Within r²SCAN, double perovskite Ba2MgUO6 (remark: has imaginary modes) is found to have an ε_∞ of 4.07, an ionic dielectric constant of 14.3, a refractive index n of 2.02, a birefringence magnitude of 0.000, a normal-incidence reflectance below the band gap of 0.114 and an electronic polarisability of 17.8 Å³ per formula unit.
Within r²SCAN, β-La2WO6 is found to have an ε_∞ of 4.71, an ionic dielectric constant of 30.3, a refractive index n of 2.17, a birefringence magnitude of 0.009, a normal-incidence reflectance below the band gap of 0.136 and an electronic polarisability of 16.5 Å³ per formula unit.
2H-tungsten disulfide (space group P63/mmc) was studied in HSE06, where its ε_∞ equals 10.1, its refractive index n equals 3.18, its birefringence magnitude equals 1.342, its normal-incidence reflectance below the band gap equals 0.272 and its electronic polarisability equals 9.88 Å³ per formula unit. Measurements on WS2 (P63/mmc) find a refractive index of 2.44 (layered, uniaxial, at 1550 nm, along c, spectroscopic ellipsometry) and a size of the birefringence of 1.31 (roughly, optically negative, for light of 1,550 nm, by spectroscopic ellipsometry, on exfoliated multilayer flakes). Measurements on WS2 (3R, R3m) find an electronic permittivity of 19 (in the basal plane, 298 K, derived from reflectance at 0.83 um).
Within r²SCAN, Ag2(NO3)Br (space group Pnma) (remark: has imaginary modes) is found to have an ε_∞ of 3.94, a refractive index n of 1.98, a birefringence magnitude of 0.147, a normal-incidence reflectance below the band gap of 0.109, an electronic polarisability of 13.1 Å³ per formula unit and a maximum polar LO phonon wavenumber of 1407 1/cm.
Ba2GaAsO (space group P21/m) was studied in HSE06, where its ε_∞ equals 9.53, its refractive index n equals 3.09, its birefringence magnitude equals 0.612, its normal-incidence reflectance below the band gap equals 0.261 and its electronic polarisability equals 23.7 Å³ per formula unit.
Within r²SCAN, reznitskyite (CaMgVO4F) is found to have an ε_∞ of 3.17, an ionic dielectric constant of 8.52, a refractive index n of 1.78, a birefringence magnitude of 0.056, a normal-incidence reflectance below the band gap of 0.079 and an electronic polarisability of 9.89 Å³ per formula unit.
BaBe2Si2O7 (space group Pmn21) was studied in r²SCAN, where its ε_∞ equals 2.90, its ionic dielectric constant equals 6.27, its refractive index n equals 1.70, its birefringence magnitude equals 0.011, its normal-incidence reflectance below the band gap equals 0.068 and its electronic polarisability equals 12.4 Å³ per formula unit. Experiment gives BaBe2Si2O7 (barylite) a size of the birefringence of 0.013 (single crystal). Experiment gives BaBe2Si2O7 (barylite, orthorhombic) a refractive index of 1.7 (at 589 nm, single value).
Within HSE06, mercury(I) perrhenate (space group P21/c) is found to have an ε_∞ of 3.83, a refractive index n of 1.96, a birefringence magnitude of 0.141, a normal-incidence reflectance below the band gap of 0.105 and an electronic polarisability of 11.4 Å³ per formula unit.